Pb2Nb2O7 (space group Fd-3m) was studied in GGA-PBEsol, where its computed band gap Eg equals 1.08 eV.
Within GW (G0W0 from PBE), VCoSi (space group F-43m) is found to have a computed band gap Eg of 0.87 eV.
Within GGA-PBEsol, LuLa4Sc3Si4 (space group C2/m) (uniaxial strain ∥ [001]: +1%) is found to have a computed band gap Eg of 0.00 eV.
TaSSe (space group P2/m) was studied in LDA, where its computed band gap Eg equals 0.00 eV. In experiments on TaSSe (1T, P-3m1), the band gap is 0 eV (a metal, no gap).
RbAsF6 (space group R-3) was studied in HSE06, where its computed band gap Eg equals 7.69 eV.
Co3IrSi4 (space group R3) was studied in r²SCAN, where its computed band gap Eg equals 0.00 eV.
ordered Ge0.125Si0.875C (space group P3m1) was studied in HSE06@PBE, where its computed band gap Eg equals 2.79 eV.
CsCl-type silver chloride was studied in PBE0@PBE, where its computed band gap Eg equals 2.68 eV. In experiments on AgCl (Fm-3m), the band gap is 3.25 eV.